First-principles data

Compound  Space group  Case  Theory  Result  experiment
cubic VFeSb  -  -  r²SCAN  volume 17 Å³ per atom  -
monoclinic Cu₂HgSiTeS₃  Cm  -  r²SCAN  density 5.66 g/cm³; energy above competing phases 91 meV/atom; cohesive energy 3.38 eV/atom  -
chalcopyrite BeSnAs₂(110) slab  I4̄2d  -  r²SCAN  ionization potential 5.2 eV  -
monoclinic SrAlSiN₃  P2₁  -  r2SCAN+rVV10  net magnetic moment 0.0 μB per atom  -
cubic Ba₂InSbO₆(100) slab  Fm3̄m  -  r²SCAN  surface energy 1.2 J/m²  -
D022 VAl3  I4/mmm  -  r²SCAN  volume 14 Å³ per atom  -
scheelite-type BaMoO₄  I4₁/a  -  PBE0  calculated least direct gap 6.50 eV; density 4.89 g/cm³  optical gap 4.43 eV (at an unstated temperature, by optical absorption, on a single crystal), density 4.975 g/cm³ (298 K)
monoclinic NaSi (sodium silicide)  C2/c  -  r2SCAN+rVV10  bulk modulus 24 GPa  bulk modulus 24 GPa (powder, Murnaghan equation of state)
cubic Zr₃SnO₈ (zirconium tin oxide)  P4̄3m  (110) slab  r²SCAN  surface energy 1.9 J/m²  -
tetragonal Zr₃Ir intermetallic  I4̄2m  (411) slab  r²SCAN  surface energy 1.9 J/m²  -
tetragonal MgMn₂S₄ (magnesium manganese sulfide)  I4₁/amd  -  r²SCAN  net magnetic moment 0.0 μB per atom  -
Ta5B6  Cmmm  (081) surface  r²SCAN  surface energy 3.2 J/m²  -
trigonal ScTaC (scandium tantalum carbide)  P3̄m1  -  r²SCAN  bulk modulus 146 GPa  -
orthorhombic KCu₂NbS₄ (potassium copper niobium sulfide)  Ama2  carriers: both  HSE  least vertical distance from the holes' band to the next, near its edge, in HSE06 0.10 eV  -
orthorhombic AlAsO₃(010) slab  Pnma  -  r²SCAN  ionization potential 5.2 eV  -
perovskite CsCaH3  Pm-3m  -  HSE  calculated least direct gap 4.30 eV  -
orthorhombic Hf₃Co₂Si₃ (hafnium cobalt silicide)  Cmcm  -  r²SCAN  density 10.20 g/cm³; energy above competing phases 11 meV/atom; cohesive energy 6.13 eV/atom; states at Fermi level 0.50 per eV per atom  -
chalcopyrite CdSiAs₂(101) slab  I4̄2d  -  r2SCAN+rVV10  surface energy 0.9 J/m²  -
hexagonal MgTi₅Ga₃ intermetallic  P6₃/mcm  -  PBEsol+DMFT at 600 K with a fixed double counting  magnetic ions' share of the states at the poorer edge of the gap by DMFT, taken as 0 if there is no gap or a wide band sets it 0.00 %  -
triclinic CsCO₂N₄  P1̄  -  r²SCAN  net magnetic moment 0.0 μB per atom  -
rhombohedral CdGaPS  R3m  -  r²SCAN  formation energy -0.6 eV per atom  -
tetragonal Ba₂Nb₅O₉ (barium niobium oxide)  P4/mmm  -  r²SCAN  net magnetic moment 0.0 μB per atom  -
Ba2MnTeO6  Fm-3m  -  r2SCAN+U  volume 14 Å³ per atom  volume 13.82 Å³/atom (2 K, diffraction)
layered LiNbO₂  -  -  r²SCAN  formation energy -2.6 eV per atom  -